DFT results

formula  space group  system  functional  remark  result  measured
V5Ni  Cmmm, No. 65  -  DFT-LDA  -  average volume per atom 12 Å^3/atom  -
Hf3ZrO2S2  P3m1  -  DFT (PBEsol)  -  average volume per atom 14 Å^3/atom  -
K2NiF4-type Ba2SnO4  -  +1.5% axial strain in the [100] direction  hybrid DFT (HSE06)  -  theoretical energy band gap 4.3 eV  -
KTlH2I4  I422, No. 97  -  MS1  -  formation energy per atom -0.6 eV per atom  -
SrMg2As2  I4/mmm, No. 139  -  DFT-LDA  -  electron effective mass 0.26 m_e  -
Cd5Hg2S6Se  Imm2  -  vdW-DF-C09  -  theoretical energy band gap 0.4 eV  -
SnS2  R-3m  +4.5% uniaxial strain along [1-100], other dimensions held  optB88-vdW  -  theoretical E_g^dir 1.379 eV  unstrained SnS2 (P-3m1): smallest direct gap = 2.88 eV (optical measurement)
Be2Zn2Se3S  Cm, No. 8  -  r²SCAN+D3(BJ)-ATM  -  hole conductivity effective mass (directional harmonic mean) 0.399 m_e  -
ZnLa2SiO6  R-3, No. 148  -  DFT (r2SCAN)  -  frequency of the lowest Γ-point optical mode (negative values denote imaginary frequencies) 55.73 cm^-1; average high-frequency dielectric constant 4.543; n_∞ (orientational average) 2.131; birefringence n_∥ − n_⊥ relative to the optic axis -0.033  -
Cd2HgZnS4  R3m, No. 160  -  DFT (PBEsol)  -  electron effective mass 0.08 m_e  -
CdZn2S3  I-4m2, No. 119  +0.75% (001) biaxial strain  DFT (PBEsol)  -  electron effective mass 0.15 m_e  -
InGa5BSb7  R3m, No. 160  -  rev-vdW-DF2  -  theoretical energy band gap 0.0 eV  -
MgCdI2  P63/mmc, No. 194  -  DFT (r2SCAN)  -  electron effective mass 0.36 m_e  -
AgCu2I4  P-42m, No. 111  -2.4% (001) biaxial strain  DFT (PBEsol)  doubtful: the average over energy may be far from the value at the Fermi level itself, and can even change the other way  average DOS within approximately ±0.2 eV of the Fermi level 0.692 states/eV per atom  -
Ti3Mo5  Fmmm, No. 69  -  hybrid DFT (HSE06)  -  theoretical energy band gap 0.0 eV  -
Sn2PbSi  C2/m, No. 12  -  DFT (PBEsol)  -  formation energy per atom 0.2 eV per atom  -
LaRh3Al2  P6/mmm, No. 191  -  DFT (r2SCAN)  -  average DOS within approximately ±0.2 eV of the Fermi level 0.509 states/eV per atom; unscreened plasma energy averaged over polarisation directions 5.403 eV; free-carrier plasma energy in the ab plane 3.411 eV; c-axis Drude plasma frequency 8.020 eV; ρ_0λ averaged over transport directions 11.26 10⁻¹⁶ Ω m²; basal-plane ρλ 23.73 10⁻¹⁶ Ω m²  -
Al3BN3P  P3m1, No. 156  -  DFT (r2SCAN)  -  frequency of the lowest Γ-point optical mode (negative values denote imaginary frequencies) 145.3 cm^-1; average κ_L at 300 K 213.3 W/m-K; lattice contribution to the thermal conductivity normal to the c axis at 300 K 249.6 W/m-K; lattice thermal conductivity in the c direction at 300 K 140.8 W/m-K; directionally averaged lattice thermal conductivity at 300 K without isotope scattering 216.1 W/m-K  -
LaAgPdAu  Pmmm, No. 47  -  PET-OMAD-S (machine-learned potential)  doubtful: it relaxed to a cell whose proportions differ from the given one's by over 8%  formation energy per atom -0.4 eV per atom  -
Mn2Ge  P63/mmc, No. 194  -  DFT (PBEsol)  -  frequency of the lowest Γ-point optical mode (negative values denote imaginary frequencies) -54.79 cm^-1  -
Mg3AlGaS6  R3m, No. 160  -  DFT (PBEsol)  without LO-TO splitting  highest Γ-point phonon frequency 423 cm^-1  -
InAl2NP2  Imm2, No. 44  +1.5% (001) biaxial strain  PBEsol on HSE06 bands + SOC  -  electron mobility (directional average, 300 K) 957.4 cm² V⁻¹ s⁻¹; 300 K electron mobility averaged within the strain plane 838.8 cm² V⁻¹ s⁻¹; μ_e at 300 K (⊥ strained plane) 1194 cm² V⁻¹ s⁻¹; orientation-averaged mobility of holes at 300 K 103.3 cm² V⁻¹ s⁻¹; mean in-plane hole mobility at 300 K (plane of strain) 120.2 cm² V⁻¹ s⁻¹; μ_p normal to the strained plane at 300 K 69.36 cm² V⁻¹ s⁻¹  -
BaSbO3  R-3, No. 148  -1.5% (11-20) biaxial strain  hybrid DFT (HSE06)  -  unit-cell edge length c 14.40 Å; D_calc 6.836 g/cm3; mean distance to the closest neighbouring atom 2.171 Å; shortest O–neighbor distance in the first coordination shell 1.988 Å; longest O–X distance (X = first-shell neighbor) 2.249 Å; strain along the (11-20) plane normal 1.379 %  -
Mg2Cd2HgTe5  Imm2  -  DFT (r2SCAN)  -  a 4.629 Å; b lattice parameter 23.09 Å; unit-cell edge length c 6.490 Å; D_calc 5.322 g/cm3; mean distance to the closest neighbouring atom 2.810 Å  -
BaPtZnGe2  I-4m2, No. 119  -  DFT (r2SCAN)  -  average DOS within approximately ±0.2 eV of the Fermi level 0.396 states/eV per atom  -
NbPdGa  P63/mmc  -  DFT (PBEsol)  -  basal-plane ρλ 17.50 10⁻¹⁶ Ω m²; ρ_0λ along c 5.246 10⁻¹⁶ Ω m²; VRH Poisson's ratio 0.334; longitudinal sound velocity v_l (polycrystalline) 5.349 km s⁻¹; aggregate shear-wave velocity V_S 2.672 km s⁻¹; Debye temperature Θ_D from the average sound velocity 359.0 K  -
HfNiSi2  P4/nmm, No. 129  -  DFT-LDA  -  average DOS within approximately ±0.2 eV of the Fermi level 0.569 states/eV per atom  -
Cs2TeCl4I2  I4/m, No. 87  -  DFT (r2SCAN)  -  formation energy per atom -1.4 eV per atom  -
BeZnSTe  R3m, No. 160  +1.6% axial strain in the [0001] direction  DFT (PBEsol)  -  average volume per atom 21 Å^3/atom  -
MgGd3O  R-3m  -  optB88-vdW+U  -  average DOS within approximately ±0.4 eV of the Fermi level 0.723 states/eV per atom; largest on-site spin moment 6.992 μB  -
FeAuF6  R-3, No. 148  +0.8% (10-10) biaxial strain  DFT (PBEsol)  without LO-TO splitting  highest Γ-point phonon frequency 503 cm^-1  -
Cs4Mg2Pb2As3P  Fmm2  on the lattice of Cs4Mg2Cd2As3P  hybrid DFT (HSE06)  -  theoretical energy band gap 0.0 eV  -